Computed values

GGA-PBEsol gives randomly located nitrogen vacancy defects (V_N) in cubic tantalum mononitride [No. 225] (5.8 defects per 100 lattice sites, i.e. 12% of the N sublattice) (remark: the perfect host distorts too) a typical spacing from one nitrogen atom to the closest other nitrogen atom of 2.91 angstrom, a typical nearest-neighbor distance from N to Ta of 2.16 angstrom and a typical spacing from one tantalum atom to the closest other tantalum atom of 2.86 angstrom. Experiment gives LiPt (P-6m2) a = 2.728, c = 4.226 Å (diffraction). GGA-PBEsol predicts that LiPt [P-6m2] has a unit cell dimension a of 2.7194 angstrom and a lattice parameter c of 4.2039 angstrom. B3LYP-D4/C-PCM predicts that the first transition state in the aqueous cleavage of the Hf-O bond of Hf(OH)3-OY(OH)2(H2O) (a cluster model of doped or mixed HfO2) by HCl (3 further explicit waters, etchant at 1 mol/L, its parts already together, a path on which the metal first binds the new group; at this point: Hf-Cl forms) has a hafnium–oxygen separation along the bond to the leaving group of 2.166 angstrom, an imaginary frequency (absolute value) of 124 cm^-1, a forming Hf–Cl bond distance of 3.170 angstrom and an angle between the incoming and leaving groups at the reaction center of 79 degrees. scalar-relativistic r²SCAN predicts that an isolated system of one neutral titanium atom and one neutral zirconium atom (spin treatment: unrestricted, state: lowest found) has a mean-square total spin ⟨S²⟩ at a distance of 2 Å of 2.01. optB88-vdW//rev-vdW-DF2 predicts that the dissociation of adsorbed CH₃CH(CH₃)NCH₂ into adsorbed CH₃CH(CH₃)NCH and H on the Al/Ni-terminated NiAl(110) surface (remark: not checked against measurements) has a ΔEr (each adsorbed species calculated separately) of -0.02 eV. rev-vdW-DF2 on r²SCAN+rVV10 geometries gives one Ar atom in amorphous SiCN:H with a hydrogen content of 21 at.% (simulation cell Si₄₆N₃₂C₂₆H₂₈) (at the diffusion bottleneck of one supercell, ring containing 8 Si, 4 C and 4 N, centred 1.57 Å from the nearest atom of the undistorted network, closest approach Ar···H 2.12 Å) (remark: not checked against measurements; the glass is a bond-switching model) a permeation barrier (highest point on the lowest-barrier path through the glass, relative to the free gas) of 2.10 eV and an Ea for diffusion (highest transition state on the easiest route through the glass vs. the most stable site) of 2.38 eV. r²SCAN predicts that Li at an Ru site in a-Ru₅₀Ta₅₀ (arithmetic mean over sites) (remark: not checked against measurements; a learned potential made the glass; only 1 site gave a value; sites were chosen for an easy hop of the host's atom) has an attractive interaction energy with a neighbouring Ru vacancy (negative if repulsive) of -0.16 eV and a barrier to jump into a neighbouring Ru vacancy of 0.43 eV. optB88-vdW//rev-vdW-DF2 gives the reaction cyclo[CCCH2CHCHCCHCH]* → cyclo[CCCHCHCCHCHCH]* + H* on Rh(111) (remark: not checked against measurements) a ΔEr (each adsorbed species calculated separately) of -0.28 eV. optB86b-vdW predicts that a 5-layer stack of BN in Ab Bc Cb Bc Ab stacking (anion positions in capital letters, lowest atomic plane first) (remark: not checked against measurements) has an interlayer distance between the facing atomic planes of layers 1 and 2 from the bottom of 3.259 angstrom, an interlayer distance between the facing atomic planes of layers 2 and 3 from the bottom of 3.263 angstrom, an interlayer distance between the facing atomic planes of layers 3 and 4 from the bottom of 3.263 angstrom and an interlayer distance between the facing atomic planes of layers 4 and 5 from the bottom of 3.259 angstrom. r²SCAN ΔSCF on r²SCAN+rVV10 geometries gives a Cl atom (in Cl5Si2; bonded to Si; one of 5 alike) of reacted Si2Cl6 (split into Cl5H2NSi2 (with NH2 from the slab, with no bond to the surface) and Cl (on Al)) on AlN(0001) with 0.75 ML NH₂ and 0.25 ML NH₃ together capping every top Al atom (surface concentration Γ = 1.00 nm⁻²) (remark: its lab check passed, but had no case like this; the slab has an unscreened polarization field; the slab's own field lowers the top's lines by roughly 0.55 eV against the substrate's; other products may be lower) a Cl 2p3/2 core-electron binding energy (CEBE) from the adsorbate-free substrate's vacuum level on a scale anchored to one measured line of 204.61 eV. r²SCAN+rVV10//rev-vdW-DF2 gives cyclo[C(CHC)CHCHCHCH](ads) + O(ads) → cyclo[C(CHC)CCHCHCH](ads) + OH(ads) on Ru(0001) (remark: not checked against measurements) a ΔEr (each adsorbed species calculated separately) of 1.39 eV. r²SCAN predicts that Mo at an W site in a-W₅₀Si₂₀N₃₀ (arithmetic mean over sites) (remark: not checked against measurements; a learned potential made the glass) has a ΔE_sub, reference: bulk Mo, bulk W of -0.32 eV. harmonic transition-state theory on RPBE//rev-vdW-DF2 predicts that the elementary step SiFN(CH₃)₂* → SiN(CH₃)₂* + F* on Si-terminated MoSi₂(101̄1) (hexagonal phase) has a 200 °C forward rate constant, log10(k/s⁻¹) of 7.3, a 300 °C forward rate constant, log10(k/s⁻¹) of 8.5, a 400 °C forward rate constant, log10(k/s⁻¹) of 9.3 and a 300 °C reverse rate constant per site at unit coverages, log10(k/s⁻¹) of 5.3. RPBE predicts that off-center H on the Ru site in cubic ruthenium monosilicide [No. 221] (remark: not checked against measurements) has a formation energy above that of the most favorable H site, at the Ru-rich extreme where the formation energy of a native defect falls to zero of 1.30 eV, a formation energy above that of the most favorable H site, at the Si-rich extreme where the formation energy of a native defect falls to zero of 0.00 eV and a relative formation energy of H (most stable site = 0) at chemical potentials midway between the two limits of 0.05 eV. LAK on r²SCAN geometries gives an O atom (bonded to 3 Ga; 2.52 Å from the defect) at an O vacancy holding two H (charge +2; as one H on metal and a hydroxyl; the missing O was bonded to 3 Ga; nearest metals Ga at 2.0 Å, Ga at 2.2 Å, Ga at 2.6 Å, Ga at 3.2 Å and Ga at 3.4 Å) in non-crystalline In-Ga oxide of metal composition In:Ga = 1:5 (remark: such values missed their lab check; a learned potential made the glass) a ¹⁷O NMR quadrupolar coupling parameter C_Q of 5.39 MHz. ωB97M-V without VV10//ωB97X-D3(BJ) predicts that gaseous SnMe3(SiCl3) (name: trimethyl(trichlorosilyl)tin) has a total dipole moment of 2.96 D. r²SCAN on HSE06 geometries predicts that Sn on the Zr site in monoclinic zirconium dioxide [No. 14] (charge +1, spin 1/2, about C1 symmetry, nucleus: Zr with 7 O at 2.05 to 2.27 Å, 2.27 Å from the atom with the most spin) (remark: the isotropic part lacks core polarization; in a test radical the isotropic part was over 25% off the all-electron value) has an axial hyperfine parameter b of ⁹¹Zr (defined by A∥ = a + 2b) of 0.51 MHz. r²SCAN + transition-state theory gives interstitial H in amorphous In-Ga oxide (In:Ga = 1:1) (180-atom sample no. 7) (remark: a learned potential made the glass; not checked against measurements) a proton diffusivity relative to that of the deuteron at 100 °C of 2.7, a proton diffusivity relative to that of the deuteron at 200 °C of 2.0, a proton diffusivity relative to that of the deuteron at 300 °C of 1.7 and a proton diffusivity relative to that of the deuteron at 400 °C of 1.6. r²SCAN gives Tl-doped InGaZnO₄ (R3m, 11.1% of In sites substituted, 1.4×10²¹ cm⁻³) (Ga and Zn on separate crystal planes, periodically arranged neutral dopants, cell fixed to the undoped r2SCAN one, spin-orbit interaction omitted) (remark: not checked against measurements) a relative conduction band velocity at EF assuming one electron per dopant (doped over undoped, with the dopant-array band-folding correction) of 0.93, a spectral weight of the unfolded conduction band at the level corresponding to one electron per dopant of 85 %, a fraction of conduction-band weight on thallium at the level one electron per dopant would fill to of 15 % and a projected weight of the undoped conduction band on the atom to be replaced, at the level one electron per dopant would reach of 3.0 %. harmonic transition-state theory on rev-vdW-DF2 predicts that SiHN(C(CH₃)(NCH₃))(CH₃)* → Me-amd* + SiH* on Ni-terminated δ-Ni₂Si(100) (b < a < c) (Me-amd: N,N'-dimethylacetamidinate) (remark: this method missed its lab check on barriers) has a 200 °C forward rate constant, log10(k/s⁻¹) of 5.2, a 300 °C forward rate constant, log10(k/s⁻¹) of 6.5, a 400 °C forward rate constant, log10(k/s⁻¹) of 7.5 and a 300 °C reverse rate constant per site at unit coverages, log10(k/s⁻¹) of 8.6. ωB97M-V//r²SCAN+rVV10 predicts that the reaction O-[C3H9Si]* + HfCp2Cl2 → O-Hf(C5H5)2Cl* + [C3H9Si]Cl (HfCp2Cl2 = dichlorobis(cyclopentadienyl)hafnium) at a full inhibitor layer of (dimethylamino)trimethylsilane (bound by SiMe3(NMe2) + H* → SiC3H9* + C2H7N; 2.8 per nm²), less one molecule per cell, on amorphous SiO2 with 4.1 OH per nm² (1.45 nm² cell) (remark: not checked against measurements; a higher saddle may lie on the way; one patch of a glass that a learned potential made; the slab has a lower form) has a ΔE‡ relative to the separated reactants of 2.08 eV and a surface reaction barrier starting from the adsorbed state of 3.07 eV. rev-vdW-DF2//r²SCAN+rVV10 predicts that the etch step (*Ge)2(*GeCl)GeCl + H(g) → (*Ge)2GeHCl + *GeCl• (H• breaking the Ge-Ge dimer bond) on Ge(100)(2×1)-Cl, one Cl atop each dimer atom (in-plane supercell area: 1.28 nm2) (remark: not checked against measurements) has a reaction energy relative to the separated reactants of -1.56 eV. r²SCAN gives the silicon vacancy on the (112̄0)-oriented surface of C40-structured TaSi₂ with both Si and Ta in the terminating layer (unreconstructed, termination with the lowest surface energy) (remark: not checked against measurements; its lowest form is Si vacancy plus Si on Ta's site plus Ta on Si's site; this ideal face wouldn't be stable in equilibrium) an attempt frequency ν0 (Vineyard) along [001] of 25 THz and an imaginary frequency of the transition state for diffusion along [001] (absolute value) of 2.3 THz. RPBE//rev-vdW-DF2 gives the splitting of surface-bound MoO(NH)Cl₄ into surface-bound MoO(NH)Cl₃ and one chlorine adatom on the (001) face of beta-Mo₂N terminated by molybdenum and nitrogen (remark: this method puts whole depositions too far uphill) a ΔEr (each adsorbed species calculated separately) of -2.95 eV.